Computed values

Ba1 Be1 S2 (space group C2/c) was studied in HSE06, where its calculated band gap equals 3.52 eV.
Measurements on GaS (P63/mmc) find a band gap of 2.5 eV. hexagonal GaS was studied in HSE06, where its calculated band gap equals 2.33 eV.
When P4 Ru1 Si4 (P1) is measured, the optical gap is 1.9 eV (at an unstated temperature, by diffuse reflectance). P4 Ru1 Si4 (space group P1) was studied in r2SCAN+rVV10, where its calculated band gap equals 1.65 eV.
Within r2SCAN, Na4BaO3 (space group P-31m) is found to have a calculated band gap of 2.96 eV.
RbGaO2 (space group I-42d) was studied in an optimally tuned hybrid with spin-orbit coupling, where its calculated band gap equals 6.06 eV.
Within HSE06, S3 Si1 Sn1 (space group Pnma) is found to have a calculated band gap of 2.25 eV.
Within r2SCAN, L21 TmPd2In (remark: 4f levels left out) is found to have a calculated band gap of 0.00 eV.
C1 O2 W2 (space group P3m1) was studied in r2SCAN, where its calculated band gap equals 0.00 eV.
Within HSE06, PbSb2F12 (space group P-1) is found to have a calculated band gap of 6.75 eV.
In the lab, BiTeI (P3m1) shows a band gap of 0.38 eV. BiTeI (space group P3m1) was studied in HSE06, where its calculated band gap equals 1.70 eV.
Within r2SCAN, Co1 Ge3 Y1 (space group I4mm) is found to have a calculated band gap of 0.00 eV.
BaAu2I4 (space group I41/a) was studied in HSE06, where its calculated band gap equals 3.47 eV.